Calculated properties

GGA-PBE run on cesium monoxide [R-3m, No. 166], -2% biaxial strain parallel to (0001) finished: lowest optical phonon frequency at Γ (imaginary shown as negative) = 47.48 cm-1
LDA run on ScNbS2Se2 [P3m1] finished: average DOS within approximately ±0.2 eV of the Fermi level = 0.933 states/eV per atom
GGA-PBE run on Co₃Fe₄Ni [P4/mmm, No. 123] finished: cell parameter a = 5.667 angstrom, unit-cell edge length c = 2.866 angstrom, calculated density = 8.280 g/cm3, average nearest-neighbor distance ⟨d_NN⟩ = 2.458 angstrom
GGA-PBE run on cubic potassium bromoplatinate finished: V/N = 32.6 Å^3/atom; vs observed: volume 30.80 Å³/atom (diffraction)
HSE06@PBE run on cubic CsGeI3 [Pm-3m] finished: computed bandgap = 0.84 eV; vs observed: CsGeI3 (R3m): band gap 1.63 eV
GGA-PBE run on InGaAlP3 [Imm2] finished: hole eff. mass (directional harmonic avg.) = 0.228 m_0
GGA-PBE run on soda ash [C2/m, No. 12], +2.4% biaxial strain in (001), no Poisson relaxation finished: E_strained − E_unstrained = 4.739 meV/atom, mean in-plane stress σ_∥ (positive = tensile) = 2.857 GPa
GGA-PBE run on rhodium silicide [P2₁/c, No. 14] finished: distance from silicon to the closest atom in its first coordination shell = 2.426 angstrom, maximum distance from Si to its first-shell neighbors = 2.802 angstrom
GGA-PBE run on Co₆NbW [P-6m2, No. 187] finished: V/N = 11.8 Å^3/atom
GGA-PBEsol run on SbScSe₃, freestanding sheet finished: computed E_g^dir = 0.887 eV
MACE-MPA-0+D3(BJ) (machine-learned potential) run on Al₂BaHfO₆ [R32, No. 155] finished: lowest optical phonon frequency at Γ (imaginary shown as negative) = -237.3 cm-1
LAK run on CrN₅V₄ [I4/m, No. 87] finished: magnetic moment per atom = 0.36 Bohr magnetons per atom
PBE+U run on BiCoO₆Sr₃ [R-3c, No. 167] finished: cell parameter a = 9.744 angstrom, unit-cell edge length c = 11.65 angstrom
LDA run on GaInSe₂, freestanding sheet finished: average electron effective mass = 0.15 m_0
LDA run on TaWCo6 [P-6m2], +1.5% biaxial strain in the (0001) plane finished: average DOS within approximately ±0.2 eV of the Fermi level = 0.952 states/eV per atom, E_strained − E_unstrained = 9.097 meV/atom, mean in-plane stress σ_∥ (positive = tensile) = 8.564 GPa
PBE+U run on F₄Hg₂NiO [Cmc2₁, No. 36] finished: magnetic moment per atom = 0.25 Bohr magnetons per atom
GGA-PBE run on LiNbO₆W [R3, No. 146] finished: V/N = 12.1 Å^3/atom; vs observed: LiNbO6W (P-421m): volume 11.29 Å³/atom (diffraction)
GGA-PBEsol run on AuPt₃ [Pm-3m, No. 221] finished: formation energy per atom = 0.06 eV per atom
GGA-PBE run on GeLa₂ [P6₃/mmc, No. 194] finished: formation energy per atom = -0.55 eV per atom
GGA-PBEsol run on Sr3Ca3Au2Hg2 [Amm2], +2% biaxial strain in the (001) plane finished: cell parameter a = 4.393 angstrom, lattice parameter b = 12.02 angstrom, unit-cell edge length c = 11.72 angstrom, calculated density = 6.322 g/cm3, average nearest-neighbor distance ⟨d_NN⟩ = 3.192 angstrom, distance from strontium to the closest atom in its first coordination shell = 3.267 angstrom
mBJ run on Ta3NbN4O4 [Cm], +1% biaxial strain in the (001) plane finished: computed bandgap = 2.84 eV
LDA run on BInNP [P-6m2, No. 187] finished: K_0 = 74 GPa
GFN1-xTB (tight binding) run on Al₃As₄Ga [Amm2, No. 38], -1.2% biaxial strain parallel to (100) finished: lowest optical phonon frequency at Γ (imaginary shown as negative) = 35.22 cm-1
GGA-PBE run on Hf₃O₈Zr [P1, No. 1] (remark: without LO-TO splitting) finished: top zone-centre optical mode = 744 cm-1
PBE+D3(BJ) run on BiBrMo [P-6m2, No. 187] finished: V/N = 23.0 Å^3/atom
GGA-PBE run on O₈PbRu₃ [Cmmm, No. 65] finished: maximum distance from Ru to its first-shell neighbors = 2.031 angstrom
HSE run on SnF2 [P41212], +1.6% uniaxial strain along [100], other dimensions held finished: computed bandgap = 4.29 eV
MACE-MPA-0 (machine-learned potential) run on C₄Nb₃Ta [Imm2, No. 44] finished: K_0 = 322 GPa
SevenNet-l3i5 (machine-learned potential) run on Fe₂O₆RuSb [R3, No. 146] finished: K_0 = 198 GPa
GGA-PBEsol run on defect chalcopyrite zinc indium selenide finished: average electron effective mass = 0.10 m_0
r²SCAN run on HfO₈Ti₂Zr [Cmm2, No. 35] (remark: without LO-TO splitting) finished: top zone-centre optical mode = 803 cm-1
GFN1-xTB (tight binding) run on Ge₃Si [P-3m1, No. 164] finished: V/N = 23.7 Å^3/atom